Calculated properties

[WC] ZnS [P4₂/mnm, tetragonal]: stiffness matrix element C11 = 69.51 GPa, stiffness matrix element C12 = 74.21 GPa, stiffness matrix element C13 = 58.11 GPa, stiffness matrix element C33 = 137.5 GPa, stiffness matrix element C44 = 25.50 GPa
[PBE] ordered In₀.₅Al₀.₅Te [R3̄m, rhombohedral], +2.4% uniaxial strain along [11-20]: cell parameter a = 4.161 Å, lattice constant c = 23.18 Å, D_calc = 5.603 g/cm^3, mean nearest-neighbour (NN) spacing = 2.969 Å, shortest Al–neighbor distance in the first coordination shell = 2.840 Å, longest Al–X distance (X = first-shell neighbor) = 2.885 Å
[PET-MAD-S 1.6 (machine-learned potential)] hcp Cu: K0 = 138 GPa; vs measured: Cu (Fm-3m): bulk modulus = 140 GPa (cold-drawn)
[LDA] GeBi₄Te₇ [P3̄m1, trigonal]: effective mass of electrons = 0.11 mₑ; vs measured: electron mass = 0.27 m_e (298 K, conductivity mass, strongly degenerate n-type, plasma-edge reflectivity)
[LDA] cubic perovskite CaCsCl₃, -3% biaxial strain in the (110) plane: atomic volume = 27.8 Å^3/atom
[PET-OMat-S (machine-learned potential)] ordered Na₀.₅Li₀.₅S [P3m1, trigonal]: E_f = -0.86 eV per atom
[MACE-MPA-0 (machine-learned potential)] cristobalite-type BPO₄: stiffness matrix element C44 = 62.93 GPa, VRH Poisson's ratio = 0.102, aggregate compressional wave velocity VP = 7.207 km s⁻¹, vt (polycrystal) = 4.799 km s⁻¹, Debye temperature (elastic) = 700.9 K
[EAM (force field)] Al₁₀CuPt₄ [I4/mmm, tetragonal], +2.4% uniaxial strain along [110]: E_strain = 0.775 meV/atom, σ (uniaxial, tension positive) = 0.470 GPa
[RPBE] TiTaWAl9 [Fmm2]: mean density of states in a window of roughly ±0.4 eV centred on EF = 0.256 states/eV per atom
[PET-OMat-S (machine-learned potential)] klockmannite CuSe, +0.8% uniaxial strain along [0001]: E_strain = 0.444 meV/atom, σ (uniaxial, tension positive) = 0.872 GPa
[r2SCAN] BaAs2 [P6/mmm]: mean density of states in a window of roughly ±0.2 eV centred on EF = 0.462 states/eV per atom
[PBE] Nb4N5 [I4/m]: cell parameter a = 6.893 Å, lattice constant c = 4.291 Å, D_calc = 7.196 g/cm^3, mean nearest-neighbour (NN) spacing = 2.116 Å, shortest N–neighbor distance in the first coordination shell = 2.087 Å, longest N–X distance (X = first-shell neighbor) = 2.222 Å; vs measured: a = 6.873, c = 4.298 Å (diffraction)